Task: estimate the MACE-MPA-0 (machine-learned potential) result for a neutral vacant Si site (Va(Si)) (site 1 of 4) in Ti₅Nb₅Si₆ in Cm (48-atom supercell, referenced to the pure elements).
Answer: formation energy 3.7 eV

Task: estimate the DFT-LDA result for TiNb₇Al₄C₄ in P3m1.
Answer: density of states within about 0.4 eV of the Fermi level 0.367 states/eV per atom

Q: What does GGA-PBEsol give for neutral Ge on the Se site (Ge(Se)) in Tl₂CdGeSe₄ in I4̄2m (32-atom supercell, referenced to the pure elements)?
A: The formation energy is 2.3 eV.

Q: What does r2SCAN+rVV10 give for CrMoF₆ in R3̄?
A: The largest spin moment on one atom is 2.615 μB.

Task: estimate the MS-B86bl result for a (100)-oriented surface of SrCuGa₂Al in I4̄m2 (slab thickness = 10.5 Å) (remark: doubtful: it includes the strain energy of another functional's geometry).
Answer: surface energy 1.0 J/m²

Q: What does r2SCAN+SOC give for neutral interstitial In (Inᵢ) in Pd₈In₂Bi in P4/mmm (33-atom simulation cell)?
A: The density of states within about 0.4 eV of the Fermi level is 0.332 states/eV per atom.

Q: What does r²SCAN give for P replacing S (P(S)) in In₂S₂Se in I4₁md (1 out of 16) (remark: doubtful)?
A: The calculated widest gap near the Fermi level is 0.999 eV.

Q: What does HISS give for Sb6S2Se2Te5 in C2/m?
A: The calculated smallest direct gap is 0.787 eV.

Q: What does r2SCAN+D3(BJ) give for a neutral vacant Sc site (Va(Sc)) in ScSeS in P1̄ (36-atom supercell, referenced to the pure elements) (remark: doubtful: it includes the strain energy of another functional's geometry)?
A: The formation energy is 7.9 eV.

Task: estimate the PBEsol+DMFT result for ordered Ni₂Sn₀.₅Ge₀.₅S₄ in F4̄3m.
Answer: largest lasting moment of a d shell in the paramagnet 0.581 μB, largest instantaneous moment of a d shell 1.187 μB and mass enhancement of the quasiparticles 2.076

Q: What does r2SCAN+D3(BJ) give for Al2Se2S3 in C2/m?
A: The volume is 23 Å³ per atom.

Task: estimate the GGA-PBEsol result for a (010)-oriented surface of CaTa₂O₆ in C2/m (slab thickness = 7.6 Å).
Answer: surface energy 1.0 J/m²

Q: What does DFT-LDA give for a (110)-oriented surface of Ti₄RhCo in P4/mmm (slab thickness = 8.5 Å)?
A: The work function is 3.8 eV.

Q: What does r²SCAN give for MgTl₂SiTe₄ in I4̄2m?
A: The calculated widest gap near the Fermi level is 0.749 eV and the calculated gap between filled and empty levels is 0.749 eV.

Task: estimate the HSE result for a (110)-oriented surface of Zr₅Fe₄Co in P4/mmm (slab thickness = 4.4 Å).
Answer: work function 3.9 eV

Q: What does GGA-PBEsol give for a (010)-oriented surface of TaO₂ in P2₁/c (slab thickness = 4.8 Å)?
A: The surface energy is 1.3 J/m².

Task: estimate the HSE result for MnNiSn in F4̄3m.
Answer: calculated band gap 0.0 eV

Q: What does rVV10 give for GaS in R3̄m?
A: The calculated widest gap near the Fermi level is 1.019 eV and the calculated gap between filled and empty levels is 1.019 eV.
Experiment gives GaS (3-layer polytype, R-3m) a band gap of 2.55 eV (film, room-temperature photoluminescence).

Task: estimate the GGA-PBEsol result for Li4SnPbS4Se2 in Cm.
Answer: hole mass (harmonic mean over directions) 0.727 m_e and energy of mixing from Li2SnS2Se and Li2PbS2Se in the Cmc21 structure -0.196 meV/atom

Q: What does HSE give for Al replacing Si (Al(Si)) (4-fold site) in La₂Cu₄ZnSi₃ in C222 (1 out of 9)?
A: The density of states within about 0.4 eV of the Fermi level is 0.345 states/eV per atom.

Q: What does revPBE0 give for ordered Sc₀.₁₂₅Ga₀.₁₂₅Al₀.₇₅N in Pm?
A: The calculated widest gap near the Fermi level is 5.775 eV and the calculated gap between filled and empty levels is 5.775 eV.

Task: estimate the r2SCAN+SOC result for Pb replacing In (Pb(In)) (4-fold site) in Sr₂Zn₄In₃Ge in C222 (1 out of 9).
Answer: density of states within about 0.4 eV of the Fermi level 0.351 states/eV per atom

Q: What does MS0 give for Cr replacing B (Cr(B)) in AgBC₄N₄ in P4̄3m (1 out of 4) (remark: doubtful: it includes the strain energy of another functional's geometry)?
A: The substitution energy is 3.5 eV.

Q: What does HSE give for Au₂CuSn₃ in Cmcm?
A: The density of states within about 0.4 eV of the Fermi level is 0.332 states/eV per atom.

Q: What does N12 give for Hf₃Zn₃N in Fd3̄m (remark: doubtful: it includes the strain energy of another functional's geometry)?
A: The formation energy is -0.7 eV per atom.

Task: estimate the HSE result for ordered Ga₀.₆₂₅Al₀.₃₇₅Sb in Pm.
Answer: calculated widest gap near the Fermi level 0.958 eV and calculated gap between filled and empty levels 0.958 eV

Q: What does GGA-PBEsol give for a neutral In vacancy in NbPt6In in P4/mmm (32-atom cell)?
A: The density of states within about 0.4 eV of the Fermi level is 0.494 states/eV per atom.

Task: estimate the GGA-PBEsol result for the (100) surface of Fe2B in I4/mcm (10.0 Å film).
Answer: mean distance to the nearest neighbour 2.090 Å, distance between the film's outermost nuclei 8.959 Å and shortest distance between two atoms 2.078 Å

Q: What does GGA-PBEsol give for a (112̄0)-oriented surface of ordered Ga₀.₈Al₀.₂P₀.₂Sb₀.₈ in R3m (slab thickness = 8.5 Å)?
A: The ionization potential is 4.7 eV.

Q: What does r²SCAN give for Si substituting for B (site 2 of 4) in Ga3AlB4N8 in P3m1 (25% Si) (remark: doubtful: the run may have ended in a false, metastable or unconverged electronic or spin state)?
A: The net spin moment of the cell is 0.400 μB and the largest spin moment on one atom is 0.055 μB.

Task: estimate the PBEsol+SOC result for HfFe₂Al in P4/mmm.
Answer: density of states within about 0.4 eV of the Fermi level 1.061 states/eV per atom, largest spin moment on one atom 0.419 μB and largest orbital moment on one atom, in size 0.031 μB

Q: What does MACE-MPA-0 (machine-learned potential) give for Zr₃Co₂RhCu₃Si₆ in F222?
A: The volume is 14 Å³ per atom.